Within CHGNet 0.3.0+D3(BJ) (machine-learned potential), ordered LiCl₀.₈Br₀.₂ (Immm) (+1.2% (010) biaxial strain) is found to have an elastic strain energy of 0.880 meV/atom and a mean in-plane stress σ_∥ (positive = tensile) of 0.650 GPa.
cubic perovskite CsPbI₃ was studied in GGA-PBEsol, where its ρ_calc equals 4.880 g/cc, its mean NN distance equals 3.389 Å, its unit cell dimension a equals 6.260 Å and its average distance from the Pb site to its 6 nearest neighbors equals 3.130 Å. Experiment gives it a = 6.289 Å (cubic perovskite).
TaSiC₂ (R3m) was studied in PET-OMAD-S (machine-learned potential), where its elastic constant C44 equals 56.13 GPa, its Poisson's ratio (Hill) equals 0.311, its v_L (polycrystal) equals 6.384 km s⁻¹, its S-wave velocity of the polycrystalline material equals 3.342 km s⁻¹ and its Debye temperature (elastic) equals 483.5 K.
Na₂MgSe₂ (Ibam) (-1.2% axial strain in the [001] direction) was studied in PET-OMat-S (machine-learned potential), where its V/N equals 26.0 Å³/atom.
Within GGA-PBE, Cr3Te4 (C2/m) (no spin) (remark: doubtful: it includes the strain energy of another functional's geometry) is found to have an E − E(FM start) of 1115 meV per Cr atom.
A sheet of SnGePCl (+2.25% biaxial strain in its plane) was studied in GGA-PBEsol (remark: doubtful), where its hole effective mass (harmonic mean over directions) equals 0.381 mₑ.
Na₆S₅O (P31m) (-1.5% (0001) biaxial strain) was studied in r²SCAN, where its static dielectric constant ε_0 equals 7.5.
Within GGA-PBEsol, MgNbPBr (Pmm2) (at the lattice parameters of MgVPBr) is found to have a density of states within about 0.2 eV of the Fermi energy of 1.037 states/eV per atom and a Fermi velocity averaged over the Fermi surface of 1.953 10⁵ m/s.
Mg₃GaAlO₆ (R3m) (+0.5% axial strain in the [0001] direction) was studied in MACE-MPA-0 (machine-learned potential), where its elastic strain energy equals 0.187 meV/atom and its σ (uniaxial, tension positive) equals 1.065 GPa.
Within MACE-MPA-0+D3(BJ) (machine-learned potential), Zn2NBr (Pnma) (+2.4% biaxial strain in the (100) plane, other dimensions held) is found to have an elastic strain energy of 7.461 meV/atom and a mean in-plane stress σ_∥ (positive = tensile) of 2.628 GPa.
PdNiZn₂ (P4/mmm) was studied in TPSS, where its density of states within about 0.2 eV of the Fermi energy equals 0.422 states/eV per atom and its Fermi velocity averaged over the Fermi surface equals 5.855 10⁵ m/s.
Within HSE06@PBE, an atomically thin sheet of BiSbSe₂Te (both in-plane lattice constants changed by +2.25%) is found to have a calculated band gap of 1.21 eV.
CsRbO (F4̄3m) (-1% (001) biaxial strain) was studied in GGA-PBEsol, where its elastic strain energy equals 1.413 meV/atom and its mean in-plane stress σ_∥ (positive = tensile) equals -0.744 GPa.
Within GGA-PBEsol, gamma-WO₃ is found to have a calculated band gap of 1.34 eV. Experiment gives it a band gap of 2.6 eV (bulk).
Within rev-vdW-DF2, PbSiCSn (P3m1) (at 0.5 gigapascals) is found to have a V/N of 20.8 Å³/atom.
Within GGA-PBEsol, alpha-MoSi₂ (at 16 gigapascals) is found to have a V/N of 12.4 Å³/atom. In the lab, MoSi2 (I4/mmm) at ambient pressure shows a volume of 13.42 Å³/atom (diffraction).
Zr₃Si₃N₈ (P6̄) (at the lattice parameters of Ge₃Si₃N₈) was studied in GGA-PBEsol, where its calculated direct gap E_g,dir equals 1.091 eV.
Na₂CuF₄ (P2₁/c) (+3% axial strain along [010] at fixed cross-section) was studied in GGA-PBE, where its largest local spin magnetic moment μ_spin equals 0.709 μ_B, its elastic strain energy equals 1.476 meV/atom and its σ (uniaxial, tension positive) equals 1.762 GPa.
Within MACE-MPA-0 (machine-learned potential), ScZnTlC₂ (P4̄m2) (at 5 gigapascals) is found to have a V/N of 15.4 Å³/atom.
Within GGA-PBEsol, ordered ZnS₀.₅Se₀.₅ (Cm) is found to have a hole effective mass (harmonic mean over directions) of 0.342 mₑ.
Within LDA, TaWNb (Amm2) is found to have a calculated band gap of 0.00 eV.
Within HSE06@PBE, AlB₂N₃ (Amm2) (at 2 gigapascals) is found to have a calculated band gap of 3.66 eV.
PbZrO₃ (Amm2) was studied in HSE06@PBE, where its calculated band gap equals 3.68 eV.
RuFe₄ (Fmmm) was studied in MACE-MPA-0 (machine-learned potential), where its V/N equals 12.5 Å³/atom.
AgAuB₂C₂ (P3̄m1) (-3% (0001) biaxial strain) was studied in LDA, where its density of states within about 0.2 eV of the Fermi energy equals 0.250 states/eV per atom.
ordered In₀.₆Ga₀.₄P₀.₄As₀.₆ (R3m) was studied in PBE0, where its calculated direct gap E_g,dir equals 1.282 eV.
Rb₄MgCo₃F₁₂ (Im3̄m) was studied in r²SCAN, where its largest local spin magnetic moment μ_spin equals 2.750 μ_B.
Within r2SCAN+rVV10, Cd3SeTe2 (Imm2) (+0.75% biaxial strain in the (010) plane) is found to have a V/N of 32.8 Å³/atom.
VMoO₅ (I4mm) was studied in PET-MAD-S 1.6 (machine-learned potential), where its V/N equals 16.3 Å³/atom. Experiment gives VMoO5 (P4/n) a volume of 13.30 Å³/atom (diffraction).
ordered In₀.₅Ga₀.₂₅Al₀.₂₅Sb (P3m1) was studied in GGA-PBE, where its ΔE_f equals -0.11 eV per atom.
SbF₃ (Fm3̄m) was studied in GGA-PBEsol, where its V/N equals 10.9 Å³/atom. Measurements on SbF3 (Ama2) find a volume of 16.76 Å³/atom (diffraction).
Within GGA-PBEsol, InAl₂As₂Sb (Imm2) (-3% axial strain in the [001] direction) is found to have a V/N of 26.3 Å³/atom.